Computed values

crystal; symmetry; case; theory; remark; result; experiment
MoN2Ti; #187; (11-20) slab, d_slab = 5.2 Å; r²SCAN; -; density of states within about 0.2 eV of the Fermi energy 0.642 states/eV per atom; -
Ga6Se3Te2S; -; sheet; WC; doubtful; ionisation energy 5.37 eV; -
Al2FeO4 spinel; -; neutral iron-site vacancy, 28-atom simulation cell; PBEsol; doubtful: the average over energy may be far from the value at the Fermi level itself, and can even change the other way; "density of states within about 0.4 eV of the Fermi energy 0.190 states/eV per atom; spin polarization ratio near the Fermi energy -42.77 %"; -
AlCo2Ir; #71; -; PET-OMat-S (machine-learned potential); -; bulk elastic modulus 190 GPa; -
Pt3In5Al; P3m1; neutral Al vacancy, 36-atom cell, from the pure elements; PET-MAD-S 1.6 (machine-learned potential); -; defect formation enthalpy ΔH_f 1.85 eV; -
AlGa3O6; #146; neutral gallium-site vacancy (site 3 of 3), 40-atom simulation cell; HSE06; -; "theoretical widest band gap in the vicinity of the Fermi level 3.261 eV; theoretical energy separation between the highest filled and lowest empty states 1.324 eV; total magnetization of the cell 3 Bohr magnetons; highest spin magnetic moment among all atomic sites 0.654 Bohr magnetons"; Al0.5Ga1.5O3 (alloy, monoclinic beta, C2/m): band gap 5.15 eV (film, XPS energy loss onset)
CGe3; #160; -; PBE; -; ΔH_f 0.56 eV per atom; -
BaN8Si6; #44; carbon on the nitrogen site (site 1 of 3), dopant: C, 12.5%; PBE; -; "total magnetization of the cell 1 Bohr magnetons; highest spin magnetic moment among all atomic sites 0.286 Bohr magnetons"; -
Sb2SeTe2; #160; free-standing 2D crystal, number of layers: 2; HSE06@PBE; -; theoretical E_g (direct) 0.640 eV; bulk Sb2SeTe2 (alloy, R-3m): band gap 0.24 eV (300 K, infrared transmission)
Co2NiSi6; #12; platinum on the nickel site, 1 in every 4 substituted; PBE; -; density of states within about 0.4 eV of the Fermi energy 0.252 states/eV per atom; -
GaAlNP; P3m1; (11-20) surface, 8.7 Å film; optB86b-vdW; -; ionisation energy 5.12 eV; -
Hf5NbCN5; P3m1; Zr substituting for Hf (site 4 of 5), 1 in 15; SevenNet-l3i5 (machine-learned potential); -; ΔE_sub 0.13 eV; -